First-principles data

r2SCAN+rVV10 run on BeIn2Se4 (I-42m) finished: volume = 26 A^3/atom
r2SCAN+rVV10 run on C15H16N2OS (P21) finished: volume = 9 A^3/atom
DFT-r2SCAN run on C₃Gd₂Mo₂ (C2/m) finished: volume = 15 A^3/atom; vs lab value: volume 15.07 Å³/atom (293 K, diffraction)
DFT-r2SCAN run on AmB₂O₆Ra₂ (C2/m) finished: volume = 16 A^3/atom